| Crystal | Space group | Case | Method | Remark | Result | experiment |
|---|---|---|---|---|---|---|
| CaBi$_{2}$ZrO$_{6}$ | R3, rhombohedral | at a pressure of 4.5 GPa | GGA-PBEsol | without LO-TO splitting | maximum zone-center phonon frequency (no LO-TO splitting) 653 cm^-1 | - |
| Rh$_{2}$ZnGa | P4/mmm, tetragonal | - | GGA-PBEsol | without LO-TO splitting | maximum zone-center phonon frequency (no LO-TO splitting) 237 cm^-1 | - |
| HfZrTiTeS$_{5}$ | P1, triclinic | - | rVV10 | - | calculated energy band gap 0.3 eV | - |
| Y$_{2}$In$_{2}$AlN$_{5}$ | R$\bar{3}$m, rhombohedral | - | LDA | - | hole effective mass (harmonic mean over directions) 0.622 m₀ | - |
| ScHfZn$_{4}$ | P4/mmm, tetragonal | - | SOGGA | - | formation energy -0.2 eV per atom | - |
| TaNbMo | Imma, orthorhombic | using the ZrNbMo cell parameters | r²SCAN | - | DOS near E$_{F}$ (about ±0.2 eV) 0.450 states/eV per atom; directionally averaged bare plasma frequency 4.317 eV; direction-averaged ρλ 15.95 10⁻¹⁶ Ω m² | - |
| rock salt strontium monosulfide | Fm$\bar{3}$m, cubic | uniaxial strain ε = +1.6% along [111] | GGA-PBEsol | - | volume per atom 27 Å^3/atom | unstrained SrS (Fm-3m): volume 27.14 Å³/atom (diffraction) |
| InAl$_{4}$Sb$_{5}$ | Cm, monoclinic | - | PET-OMat-S+D3(BJ) (machine-learned potential) | - | bulk elastic modulus 51 GPa | - |
| BaSrPtBr | P21/m | - | r²SCAN+SOC | - | DOS near E$_{F}$ (about ±0.2 eV) 0.400 states/eV per atom | - |
| Mg$_{3}$HgO$_{4}$ | C2/m, monoclinic | - | GGA-PBEsol | - | transverse elastic wave velocity in the polycrystal 3.051 km/s; Debye temperature derived from elastic moduli 461.4 K | - |
| ScNiCu | Cmcm | - | PET-OMat-S (machine-learned potential) | without LO-TO splitting | maximum zone-center phonon frequency (no LO-TO splitting) 248 cm^-1 | - |
| LaYPt$_{2}$ | Amm2, orthorhombic | - | r²SCAN | - | volume per atom 24 Å^3/atom | - |
| Cu$_{2}$PtNi | Pmmm, orthorhombic | - | r²SCAN | - | bulk elastic modulus 201 GPa | - |
| InAl$_{4}$Sb$_{3}$As$_{2}$ | R3m, rhombohedral | - | r²SCAN | - | m$_{e}$* 0.14 m₀ | - |
| MgCd$_{2}$Zn$_{5}$Te$_{8}$ | P3m1, trigonal | - | PET-OMat-S+D3(BJ) (machine-learned potential) | - | elastic constant C$_{44}$ 13.52 GPa; polycrystalline Poisson's ratio ν (Hill average) 0.333; longitudinal acoustic velocity (polycrystalline average) 3.451 km/s; transverse elastic wave velocity in the polycrystal 1.726 km/s; Debye temperature derived from elastic moduli 184.8 K | - |
| Sc$_{9}$Hf$_{2}$Zr | Immm, orthorhombic | - | GGA-PBEsol | - | DOS near E$_{F}$ (about ±0.4 eV) 1.476 states/eV per atom | - |
| Ag$_{2}$S$_{3}$ | Fdd2, orthorhombic | - | GGA-PBEsol | without LO-TO splitting | maximum zone-center phonon frequency (no LO-TO splitting) 440 cm^-1 | - |
| Ti$_{3}$Nb$_{3}$Al$_{2}$C$_{4}$ | P3m1, trigonal | - | GAM | - | volume per atom 13 Å^3/atom | - |
| KNaSbH | P3m1 | - | GGA-PBEsol | - | bulk elastic modulus 15 GPa | - |
| ZrTi$_{3}$Pb$_{2}$O$_{4}$ | Amm2, orthorhombic | - | r²SCAN | - | volume per atom 15 Å^3/atom | - |
| SrPtSi3 | Fmm2 | - | HSE | - | DOS near E$_{F}$ (about ±0.4 eV) 0.254 states/eV per atom | - |
| ZrVIr | Imma, orthorhombic | - | GGA-PBEsol | - | DOS near E$_{F}$ (about ±0.2 eV) 0.759 states/eV per atom; shear modulus (VRH average) 83.34 GPa; VRH-averaged elastic modulus E 222.1 GPa; directionally averaged bare plasma frequency 3.970 eV; direction-averaged ρλ 12.14 10⁻¹⁶ Ω m²; polycrystalline Poisson's ratio ν (Hill average) 0.333 | - |
| HfZr3C4 | I4/mmm | - | HSEsol | - | calculated energy band gap 0.0 eV | - |
| IrSeF | R3m, rhombohedral | - | PET-MAD-S 1.6+D3(BJ) (machine-learned potential) | - | volume per atom 17 Å^3/atom | - |
| Mg$_{6}$CdZnS$_{8}$ | P4/mmm, tetragonal | - | r²SCAN | - | calculated energy band gap 0.8 eV | - |
| RhNi2Sn | P4/mmm | - | r²SCAN | - | cell parameter a 3.765 Å; length of lattice vector c 3.832 Å; crystal density 10.37 g/cc; mean nearest-neighbour (NN) spacing 2.662 Å | - |
| Ba$_{2}$CaCl$_{6}$ | P$\bar{6}$2m, hexagonal | - | r²SCAN+D3(BJ) | - | min. optical phonon freq. at Γ (imag. as negative) 68.28 cm^-1; ε$_{∞}$ (isotropic average) 3.212; long-wavelength index of refraction (isotropic average) 1.792; birefringence n$_{∥}$ − n$_{⊥}$ relative to the optic axis -0.028 | - |
| KZrF$_{5}$ | Immm, orthorhombic | - | SG4 | - | static dielectric constant κ 9 | - |
| FePtNi | I4mm, tetragonal | - | LDA | - | volume per atom 12 Å^3/atom | - |
| Li$_{2}$InGaTe$_{4}$ | I$\bar{4}$, tetragonal | - | HSE | - | calculated direct band gap 2.412 eV; hole effective mass (harmonic mean over directions) 0.408 m₀ | - |
| Zn$_{4}$Sb$_{2}$IBr | I$\bar{4}$, tetragonal | - | LDA | - | volume per atom 28 Å^3/atom | - |
| ZrS$_{2}$Br$_{2}$ | C2/m, monoclinic | +1% equibiaxial strain in (001) | r²SCAN+D3(BJ) | - | min. optical phonon freq. at Γ (imag. as negative) 60.98 cm^-1 | - |